Calculated properties

Y₃PbC in #221
functional: GGA-PBEsol
isotropic Poisson ratio (VRH): 0.198
vL (polycrystal): 4.908 km/s
transverse acoustic velocity vT in polycrystalline form: 3.013 km/s
elastic Debye temperature θD: 348.6 K

valentinite (antimony trioxide)
functional: GGA-PBEsol
V/N: 16.2 Å³ per atom
lab value: volume = 16.56 Å³/atom (diffraction)

In5Al3Sb8 in Pm, neutral Sb vacancy (site 5 of 8), 32-atom cell, from the pure elements
functional: r²SCAN
defect formation enthalpy ΔHf: 2.62 eV

ZrCoZn in P-62m, (10-10) surface, 17.6 Å film
functional: GGA-PBEsol
average DOS within approximately ±0.2 eV of the Fermi level: 0.835 states/eV per atom

Zr₂CoNi (010) in #11, slab thickness = 8.0 Å
functional: LDA
remark: doubtful: it includes the strain energy of another functional's geometry
surface energy: 2.21 J/m²

PbCdI4 in C2/m, In substituting for Cd, 1 in 6
functional: r²SCAN+D3(BJ)
ΔE_sub: 0.67 eV

Sr₄Au₄BiSb in #83
functional: HSEsol+SOC
theoretical band-gap energy: 0.00 eV

Ba₂CuO₃ (100) in #71, slab thickness = 3.8 Å
functional: HSE
theoretical band-gap energy: 0.00 eV

IrCu₃ in #194, neutral interstitial carbon, simulation box of 24 atoms
functional: optB88-vdW
average DOS within approximately ±0.4 eV of the Fermi level: 0.715 states/eV per atom

2H-AgNiO2 in P63/mmc
functional: r²SCAN
remark: doubtful: the cell's symmetry or starting geometry may have kept it from a lower structure
average DOS within approximately ±0.4 eV of the Fermi level: 0.398 states/eV per atom
largest local spin magnetic moment μ_spin: 1.002 μB
lab value: AgNiO2 (2H hexagonal, charge-ordered sqrt3 x sqrt3 cell, P6322): ordered moment = 1.522 μB (for Ni, 4 K, neutron powder diffraction)

FeAl₃Si₂ in #60, zinc substitutional on iron, 25% Zn substitution
functional: WC
average DOS within approximately ±0.4 eV of the Fermi level: 0.296 states/eV per atom

Mg2Hf2Ti in I4/mmm, Li substituting for Mg, 1 in 10
functional: r²SCAN
cell parameter a: 3.019 Å
lattice parameter c: 23.18 Å
mean dopant-site bond length (CN = 12): 3.170 Å
lattice volume change on a per-atom basis: -0.486 %

nickel monosilicide in #59, molybdenum substitutional on nickel, 1 in every 16 substituted
functional: MACE-MPA-0 (machine-learned potential)
remark: doubtful
ΔE_sub: 1.15 eV

K₂HTiF₇ in #11
functional: HSE
cell parameter a: 6.159 Å
cell length b: 6.027 Å
lattice parameter c: 9.240 Å

CaNi2P4 in Fddd, (100) surface, 3.8 Å film
functional: r²SCAN
average nearest-neighbor distance: 2.263 Å
film thickness t from the outermost nuclear positions: 3.052 Å
shortest interatomic distance: 2.129 Å

Au₂Cu₈Ge in #12
functional: LDA
remark: doubtful: it includes the strain energy of another functional's geometry
enthalpy of formation: 0.05 eV/atom

NbReS4 in P-1, sheet, 1 layer
functional: rVV10
remark: doubtful: the gap is so narrow that the bands may be crossed or inverted
theoretical band-gap energy: 0.11 eV
lab value: NbReS4 (alloy, P-6m2): optical gap = 1.03 eV (1 layer, FTIR absorption onset)

Ba2Pd6SiAs in R-3m
functional: r²SCAN
average DOS within approximately ±0.2 eV of the Fermi level: 0.403 states/eV per atom

Cr2B in I4/mcm, S substituting for B, 1 in 8
functional: BEEF-vdW
remark: doubtful: it includes the strain energy of another functional's geometry
ΔE_sub: 1.25 eV

SrGaAlSe₄ (101) in #125, slab thickness = 7.2 Å
functional: BEEF-vdW
E_vac − E_VBM: 5.91 eV

Pb3SnSe3Te in Amm2, neutral Se vacancy (next to 4 Pb and 2 Sn), 32-atom cell, from the pure elements
functional: HSE
remark: doubtful: it includes the strain energy of another functional's geometry
defect formation enthalpy ΔHf: 2.39 eV

La₅Ag in #123, zinc substitutional on silver, 1 in every 4 substituted
functional: r²SCAN
average DOS within approximately ±0.4 eV of the Fermi level: 1.378 states/eV per atom

Mg₂HfSnO₆ in #146, vanadium substitutional on hafnium, 1 in every 4 substituted
functional: GGA-PBEsol
cell spin magnetic moment: 1 μB
largest local spin magnetic moment μ_spin: 0.803 μB

lanthanum oxyorthosilicate in #14
functional: vdW-DF-C09
remark: doubtful: it includes the strain energy of another functional's geometry
enthalpy of formation: -3.49 eV/atom

Li2PtO3 in C2/m
functional: HSE
remark: doubtful: it includes the strain energy of another functional's geometry
enthalpy of formation: -1.38 eV/atom

B2 WMo in #221, neutral missing molybdenum atom, simulation box of 32 atoms
functional: r²SCAN+SOC
average DOS within approximately ±0.4 eV of the Fermi level: 0.459 states/eV per atom

Ti10PdSb5 in C2, neutral C interstitial, 32-atom cell, from the pure elements
functional: OFR2
remark: doubtful: it includes the strain energy of another functional's geometry
defect formation enthalpy ΔHf: 0.82 eV

Pt₇Pd₂ (0001) in #162, slab thickness = 13.5 Å
functional: HISS
remark: doubtful: it includes the strain energy of another functional's geometry
surface energy: 1.60 J/m²

1T-PtS2 in P-3m1, Pd substituting for Pt, 1 in 9
functional: HSE06+D3(BJ)
remark: doubtful: it relaxed to a cell whose proportions differ from the given one's by over 8%
theoretical largest energy gap near the Fermi level: 0.368 eV
theoretical E_gap (HOMO-LUMO): 0.368 eV
lab value: undoped PtS2 (P-3m1): band gap = 0.95 eV

Ba4Ta2O9 in P63/m, Ag substituting for Ta, 1 in 4
functional: BEEF-vdW
ΔE_sub: 12.29 eV

RhIn4 in P4/mmm, (001) surface, 6.0 Å film
functional: r²SCAN
work function: 4.17 eV

Ti5Ru4Rh in P4/mmm, (110) surface, 6.5 Å film
functional: r²SCAN
surface energy: 2.60 J/m²